DFT results

Formula  Space group  Theory  Result  measured
Na2Mn2Si2O7  P21/c  r²SCAN+U  V/N 12.8 Å^3/atom  volume = 12.86 Å³/atom (diffraction)
potassium sodium zirconium sulfide (KNaZrS$_3$)  C2/c  r²SCAN+rVV10  formation enthalpy -1.68 eV/atom  -
CrRhPd2  P4/mmm  r2SCAN meta-GGA  main component V$_{zz}$ of the EFG tensor at Pd -3.55 ×10²¹ V/m²; η$_Q$(Pd) 0.96; magnitude of C$_Q$(Pd) 56.6 MHz; highest pure quadrupole resonance frequency of palladium 15.1 MHz  -
scandium silver silicide (ScAgSi)  Pnma  r2SCAN meta-GGA  L* (CIELAB colour) 78; CIELAB red-green coordinate a* 1; b* 5; C* value in CIELAB color space 5  -
LaPtAl intermetallic  Pnma  r2SCAN meta-GGA  N(E$_F$) including spin-orbit coupling 0.43 per eV per atom; cohesive energy including spin-orbit coupling 5.31 eV/atom  -
lithium lead copper fluoride (Li$_4$PbCu$_3$F$_{12}$)  Im-3  r2SCAN meta-GGA  net magnetization 0.15 μ_B/atom  -
BaIr$_2$Al$_2$ intermetallic  P4/nmm  r2SCAN meta-GGA  5d-projected local density of states at the Fermi level per eV per barium atom 0.36; 5d-projected local density of states at the Fermi level per eV per iridium atom 0.34; 3p-projected local density of states at the Fermi level per eV per aluminum atom 0.37  -
SrGeSe$_2$  Pmn2$_1$  r²SCAN+rVV10  Bader partial charge averaged over Sr sites 1.49 e; Bader partial charge averaged over Ge sites 0.71 e; Bader partial charge averaged over Se sites -1.10 e  -
La$_2$SnBi$_5$ intermetallic  Cmmm  r²SCAN+rVV10  N(E$_F$) including spin-orbit coupling 0.64 per eV per atom  -
ordered Ba$_{0.5}$Sr$_{0.5}$Hf$_{0.5}$Zr$_{0.5}$O$_3$  F-43m  r²SCAN + spin-orbit coupling  spin splitting of the valence band 0.00 meV; conduction-band spin-orbit splitting Δ$_{SO}$ 0.16 eV; conduction-band spin splitting 0.00 meV  -
ordered Ga$_{0.2}$Al$_{0.8}$  R-3m  r2SCAN meta-GGA  hyperbolic spectral bandwidth Δ(ħω) 0.00 eV; average imaginary part of the interband relative permittivity (800–2500 nm) 62  -
yttrium platinum germanide (YPt$_5$Ge$_2$)  Immm  r2SCAN meta-GGA  computed E$_{gap}$ with SO coupling 0.00 eV  -
ordered Hf$_{0.5}$Zr$_{1.5}$Zn  P4/mmm  r2SCAN meta-GGA  interband ε$_2$ at 0.5 eV 56; interband ε$_2$ at 0.75 eV 42; interband ε$_2$ at 1 eV 39; interband ε$_2$ at 1.25 eV 37; interband ε$_2$ at 1.5 eV 30; interband ε$_2$ at 2 eV 20  -
titanium niobium selenide (TiNb$_2$Se$_6$)  C2/m  r²SCAN+rVV10  avg. Bader vol. (Ti) 9.6 Å³; avg. Bader vol. (Nb) 13.4 Å³; avg. Bader vol. (Se) 27.0 Å³  -
calcium magnesium chromium nitride (CaMg$_2$CrN$_4$)  Pmn2$_1$  r2SCAN meta-GGA  avg. Bader vol. (Ca) 12.8 Å³; avg. Bader vol. (Mg) 5.4 Å³; avg. Bader vol. (Cr) 7.7 Å³; avg. Bader vol. (N) 18.3 Å³  -
RbTlGeSe$_3$  C2/m  r²SCAN+rVV10  d$_{NN}$(Ge–Se) 2.31 Å; d$_{NN}$(Tl–Se) 3.05 Å; d$_{NN}$(Rb–Se) 3.44 Å  -
EuZn2Ge2  P4/nmm  r2SCAN meta-GGA  main component V$_{zz}$ of the EFG tensor at Eu 3.73 ×10²¹ V/m²; η$_Q$(Eu) 0.00; magnitude of C$_Q$(Eu) 81.5 MHz; highest pure quadrupole resonance frequency of europium 24.5 MHz  -
Mg$_{16}$WAl$_{12}$ intermetallic  R3m  r2SCAN meta-GGA  plasma frequency ω$_p$ 2.49 eV; rms Fermi velocity ⟨v_F²⟩^(1/2) 3.52 ×10⁵ m/s; λ × ρ$_0$ 31.7 ×10⁻¹⁶ Ω m²; ω$_p$,min 2.43 eV; Drude plasma energy (maximum over directions) 2.52 eV; ρλ product along the best axis 30.6 ×10⁻¹⁶ Ω m²  -
yttrium niobium germanide (YNb$_2$Ge$_2$)  I4/mmm  r2SCAN meta-GGA  interband ε$_2$ at 3 eV 17; interband ε$_2$ at 5 eV 10  -
Ba2Pt4AgIn3  P-4m2  r2SCAN meta-GGA  V/N 24.1 Å^3/atom  -
HfNi$_4$Al intermetallic  F-43m  r2SCAN meta-GGA  L* (CIELAB colour) 78; CIELAB red-green coordinate a* 1; b* 0.00; C* value in CIELAB color space 1  -
Mg4Pd3In8  P-4m2  r2SCAN meta-GGA  interband ε$_2$ at 3 eV 5.8; interband ε$_2$ at 5 eV 2.8  -
titanium niobium selenide (TiNbSe$_4$)  P2/m  r²SCAN+rVV10  d$_{NN}$(Ti–Se) 2.55 Å; d$_{NN}$(Nb–Se) 2.58 Å  -
Tl4Pd3Cl10  I-42d  r²SCAN+rVV10  avg. Bader vol. (Tl) 29.3 Å³; avg. Bader vol. (Pd) 18.8 Å³; avg. Bader vol. (Cl) 25.9 Å³  -
ScPd$_6$Ga intermetallic  Cmmm  r2SCAN meta-GGA  V/N 15.2 Å^3/atom  -
IrPdZnGa intermetallic  P4mm  r2SCAN meta-GGA  N(E$_F$) including spin-orbit coupling 0.23 per eV per atom  -
CsAgPuCl6  P-31c  r²SCAN+U  d$_{NN}$(Pu–Cl) 2.62 Å; d$_{NN}$(Ag–Cl) 2.75 Å; d$_{NN}$(Cs–Cl) 3.49 Å  -
sodium barium plutonium oxide (NaBa$_4$Pu$_3$O$_{12}$)  C2/m  r2SCAN meta-GGA  density of states effective mass for electrons 15 m_0; electron effective density of states (Nc) at 300 K 1.4e+21 cm⁻³; energy separation to the next conduction band of the same spin 0.00 eV; hole mass 6.1 m_0; density of states effective mass of holes 6.4 m_0; effective density of states in the valence band at 300 K 4.1e+20 cm⁻³  -
calcium pyrovanadate  P-1  r2SCAN meta-GGA  avg. Bader vol. (Ca) 12.0 Å³; avg. Bader vol. (V) 7.2 Å³; avg. Bader vol. (O) 15.2 Å³  -
Zr$_5$Ru$_6$Ga intermetallic  Immm  r2SCAN meta-GGA  d$_{NN}$(Zr–Ru) 2.70 Å; d$_{NN}$(Ru–Ga) 2.79 Å  -
actinium bismuth cadmium oxide (AcBiCd$_2$O$_6$)  R3  r2SCAN meta-GGA  density of states effective mass for electrons 0.29 m_0; electron effective density of states (Nc) at 300 K 4e+18 cm⁻³; gap to the next-higher conduction band 3.33 eV; hole mass 4.7 m_0; density of states effective mass of holes 12 m_0; effective density of states in the valence band at 300 K 1.1e+21 cm⁻³  -
HfTaV$_4$ intermetallic  F-43m  r2SCAN meta-GGA  real permittivity ε′ at 633 nm 7.5; absorptive part ε$_2$ of the complex permittivity for 633 nm light 38  -